Calculated properties

## wolframite-type GaTaO4 in P2/c
DFT-HSE06 results
remark: without LO-TO splitting
highest Γ-point phonon frequency: 851 cm-1

## antiperovskite Mg3AsN
DFT-r2SCAN results
remark: without LO-TO splitting
highest Γ-point phonon frequency: 559 cm-1

## 1T-HfS2 in P-3m1, No. 164
r²SCAN+rVV10 results
remark: without LO-TO splitting
highest Γ-point phonon frequency: 335 cm-1
experimental value: highest zone-centre phonon 338 cm⁻¹ (Raman at room temperature)

## Zn3Mo2O9 in P21/m
DFT-r2SCAN results
remark: without LO-TO splitting
highest Γ-point phonon frequency: 975 cm-1

## Sr7Cu16FeO24 in Cm, No. 8
r²SCAN+U results
remark: without LO-TO splitting
highest Γ-point phonon frequency: 631 cm-1

## Al2Si2O7 in C2/c, No. 15
DFT-r2SCAN results
remark: without LO-TO splitting
highest Γ-point phonon frequency: 1130 cm-1

## ilmenite MgSnO3
DFT-r2SCAN results
remark: without LO-TO splitting
highest Γ-point phonon frequency: 640 cm-1

## Fr3As2Cl9 in Pnma
r²SCAN+rVV10 results
remark: without LO-TO splitting
highest Γ-point phonon frequency: 323 cm-1

## monoclinic HfO2 in P21/c
DFT-r2SCAN results
remark: without LO-TO splitting
highest Γ-point phonon frequency: 770 cm-1
experimental value: highest zone-centre phonon 773 cm⁻¹ (Raman scattering)

## Zn2GeO4 in R-3
DFT-HSE06 results
remark: without LO-TO splitting
highest Γ-point phonon frequency: 807 cm-1
experimental value: highest zone-centre phonon 802 cm⁻¹ (micro-Raman)

## moganite (SiO2) in C2/c
DFT-r2SCAN results
remark: without LO-TO splitting
highest Γ-point phonon frequency: 1198 cm-1
experimental value: SiO2 (P42/mnm): highest zone-centre phonon 966.2 cm⁻¹ (Raman)

## Ca5Ga6O14 in Cmc21
DFT-r2SCAN results
remark: without LO-TO splitting
highest Γ-point phonon frequency: 786 cm-1

## PbSn(BO3)2 in R-3, No. 148
DFT-r2SCAN results
remark: without LO-TO splitting
highest Γ-point phonon frequency: 1232 cm-1

## Y3U2O10 in C2/m, No. 12
DFT-r2SCAN results
remark: without LO-TO splitting
highest Γ-point phonon frequency: 647 cm-1

## MgMoN2 in P6_3/mmc, No. 194
DFT-HSE06 results
remark: without LO-TO splitting
highest Γ-point phonon frequency: 821 cm-1

## Ti3GeO8 in P2/m, No. 10
DFT-r2SCAN results
remark: without LO-TO splitting
highest Γ-point phonon frequency: 822 cm-1

## NiAsO3 in P-31m, No. 162
r²SCAN+U results
remark: without LO-TO splitting
highest Γ-point phonon frequency: 824 cm-1

## Sr3GeO in Pnma
DFT-r2SCAN results
remark: without LO-TO splitting
highest Γ-point phonon frequency: 363 cm-1

## cubic LaAlO3 in Pm-3m
DFT-HSE06 results
remark: without LO-TO splitting
highest Γ-point phonon frequency: 671 cm-1

## orthorhombic La2Ti2O7 in Cmc2_1, No. 36
DFT-HSE06 results
remark: without LO-TO splitting
highest Γ-point phonon frequency: 846 cm-1

## Hg2SiO4 in Pbcn
r²SCAN+D4 results
remark: without LO-TO splitting
highest Γ-point phonon frequency: 947 cm-1

## PuNbO4 in C2/c, No. 15
DFT-r2SCAN results
remark: without LO-TO splitting
highest Γ-point phonon frequency: 747 cm-1

## NaY(SeO4)2 in I-4
DFT-r2SCAN results
remark: without LO-TO splitting
highest Γ-point phonon frequency: 857 cm-1

## RbY(SeO4)2 in I-4, No. 82
DFT-r2SCAN results
remark: without LO-TO splitting
highest Γ-point phonon frequency: 861 cm-1

## BiAuO2 in P2_1/m, No. 11
DFT-r2SCAN results
remark: without LO-TO splitting
highest Γ-point phonon frequency: 611 cm-1

## Y3ScO6 in R-3, No. 148
DFT-r2SCAN results
remark: without LO-TO splitting
highest Γ-point phonon frequency: 636 cm-1

## Hf3SnO8 in P2, No. 3
DFT-r2SCAN results
remark: without LO-TO splitting
highest Γ-point phonon frequency: 775 cm-1

## LaBO3 in Pnma, No. 62
DFT-HSE06 results
remark: without LO-TO splitting
highest Γ-point phonon frequency: 1407 cm-1

## tetragonal LaVO4 in I41/amd
DFT-r2SCAN results
remark: without LO-TO splitting
highest Γ-point phonon frequency: 884 cm-1
experimental value: LaVO4 (P21/c): highest zone-centre phonon 882 cm⁻¹ (single crystal, polarized Raman)

## ordered Hf0.75Zr0.25O2 in P-1, No. 2
DFT-r2SCAN results
remark: without LO-TO splitting
highest Γ-point phonon frequency: 766 cm-1

## LuBi3O6 in R-3, No. 148
DFT-HSE06 results
remark: without LO-TO splitting
highest Γ-point phonon frequency: 644 cm-1

## clinobarylite (BaBe2Si2O7)
DFT-r2SCAN results
remark: without LO-TO splitting
highest Γ-point phonon frequency: 1055 cm-1